Computed values

With rev-vdW-DF2, we obtain for NbMoSe2Te2 (P-6m2, #187) (+2% biaxial strain in the (0001) plane) a theoretical band gap of 0.00 eV.

With MACE-MPA-0 (machine-learned potential), we obtain for MgHg3O4 (Pm) a formation energy per atom of -0.91 eV atom⁻¹.

Calculations on CdCl2 (R-3m, #166) (+4.5% shear strain between [0001] and [1-100]) with MACE-MPA-0+D3(BJ) (machine-learned potential) yield a lowest zone-center optical phonon frequency (negative if imaginary) of 118.0 cm^-1.

With LDA, we obtain for ordered Mg0.5Zn0.5Se (P4/mmm, #123) (remark: doubtful) a mean density of states in a window of roughly ±0.2 eV centred on EF of 0.164 states/eV per atom.

Calculations on GaP (P63mc, #186) (on the lattice of GaAs) with SevenNet-l3i5+D3(BJ) (machine-learned potential) yield a lowest zone-center optical phonon frequency (negative if imaginary) of 91.17 cm^-1.

Calculations on HgPtBi (P4/nmm, #129) (at 1.5 GPa) with r2SCAN yield an atomic volume of 21.6 A^3/atom.

Calculations on ordered HgS0.5Te0.5 (P4/mmm, #123) (on the lattice of Eu2STe) with r2SCAN yield a theoretical band gap of 0.00 eV.

Calculations on La2ZnTi3O10 (I-4m2) with WC yield a theoretical direct gap Eg,dir of 2.271 eV.

With PW91, we obtain for Zr2CrB2 (P4/mbm) (+3% biaxial strain in the (001) plane) (remark: not the ground state) a mean density of states in a window of roughly ±0.2 eV centred on EF of 0.668 states/eV per atom, a spin polarization near the Fermi level of -45.86 % and a maximum local spin moment of 1.639 μB.

Calculations on ordered Si0.5Ge0.5 (Pmma, #51) (+2.4% biaxial strain in the (100) plane, other dimensions held) with Tersoff (force field) (remark: without LO-TO splitting) yield a highest phonon wavenumber at q = 0 (without LO–TO splitting) of 484 cm^-1. In the lab, Si0.5Ge0.5 (diamond-type random alloy, Fd-3m) shows a highest zone-centre phonon of 490 cm⁻¹ (film, 300 K, Raman scattering).

Calculations on ordered Sn0.5Si0.5O2 (P21, #4) (+1.8% shear strain between [100] and [010]) with rigid-ion Morse (force field) (remark: doubtful: it relaxed to a cell whose proportions differ from the given one's by over 8%) yield a strain energy of 0.431 meV atom⁻¹ and a σ_shear of 0.523 GPa.

Calculations on Sn2PtS5Se (Cm, #8) with PBE yield a hole conductivity effective mass (directional harmonic mean) of 0.431 m₀.